{"formula": "rhombohedral MgCd₃S₂Se₂", "sg": "R3m, no. 160", "case": "(0001) biaxial strain, ε = +2%", "xc": "DSH", "computed energy band gap [eV]": 1.35}
{"formula": "orthorhombic AlNbO₄", "sg": "Pnc2, no. 30", "case": "uniaxial strain ε = +0.8% along [100]", "xc": "HSE06+BSE", "exciton binding energy (lowest direct state) [eV]": 0.904, "optical gap (lowest bright exciton) [eV]": 4.078, "n_BSE(589 nm)": 2.291}
{"formula": "monoclinic Sn₄PbGeS₂Te₄", "sg": "Cm, no. 8", "xc": "r2SCAN0", "remark": "doubtful", "computed energy band gap [eV]": 0.93}
{"formula": "monoclinic Sr₂Sb₂O₅", "sg": "C2/m, no. 12", "xc": "N12", "lowest optical-branch frequency at the BZ center (negative for an imaginary mode) [cm^-1]": 49.31, "one-third of the trace of the high-frequency dielectric tensor": 4.506, "directionally averaged long-wavelength refractive index": 2.123}
{"formula": "tetragonal In₅As₂Sb₃", "sg": "I4̄m2, no. 119", "xc": "HISS+SOC", "computed minimum direct band gap [eV]": 0.217, "measured": "InAs0.4Sb0.6 (alloy, F-43m): optical gap = 0.1 eV (298 K, approximate composition of gap minimum; may be raised by Moss-Burstein shift, optical absorption)"}
{"formula": "hexagonal GeSe", "xc": "HSE12", "computed energy band gap [eV]": 0.32, "measured": "GeSe (P63mc): optical gap = 0.5 eV (nanostructure, doped, 295 K, synchrotron FTIR absorbance)"}
{"formula": "AlB3As4", "sg": "R3m", "case": "at 20 GPa", "xc": "DFT (r2SCAN)", "remark": "without LO-TO splitting", "highest optical phonon frequency at Γ [cm^-1]": 776}
{"formula": "Hf4CN3", "sg": "Pmmm", "xc": "hybrid DFT (HSE06)", "lowest optical-branch frequency at the BZ center (negative for an imaginary mode) [cm^-1]": 108.0}